First-principles data

Within SevenNet-l3i5 (machine-learned potential), Nb₄CN₃ in No. 221 is found to have a compression modulus of 290 GPa.

Ru₂SrPbO₆ in No. 44 was studied in SevenNet-l3i5 (machine-learned potential), where its compression modulus equals 167 GPa.

Within PBE+D3, Sn₂GeGa in No. 8 is found to have a compression modulus of 54 GPa.

spinel Si₃N₄ was studied in MACE-MPA-0 (machine-learned potential), where its compression modulus equals 328 GPa. When Si3N4 (Fd-3m) is measured, the bulk modulus is 308 GPa (cubic spinel (gamma), powder, quoted from earlier experiment).

Within SevenNet-0 (machine-learned potential), ZnCuO₂ in No. 156 is found to have a compression modulus of 123 GPa.

Ni2In2Bi in P3m1 was studied in PET-OMat-S (machine-learned potential), where its compression modulus equals 71 GPa.

L12 TiPt3 in Pm-3m was studied in EAM (force field), where its compression modulus equals 220 GPa.

Within PET-MAD-S 1.6 (machine-learned potential), HfSiC₂ in No. 156 is found to have a compression modulus of 170 GPa.